First-principles data

Mn2CoSn3 (Cmmm) / PBEsol+DMFT / theoretical bandgap energy 0.00 eV
monoclinic elemental nitrogen (C2/c, #15), +1% uniaxial strain along [001] / HSE06+D3(BJ) / theoretical bandgap energy 9.57 eV; vs observed: N2 (Pa-3): optical gap = 8.5 eV (film, 6 K, VUV absorption)